Simulation summary

D022 TaAl3 (space group I4/mmm), -2% uniaxial strain along [110] by PET-OMat-S (machine-learned potential) → atomic volume 15.8 Å³ per atom [expt.: unstrained TaAl3 (I4/mmm): volume = 15.75 Å³/atom (293 K, diffraction)]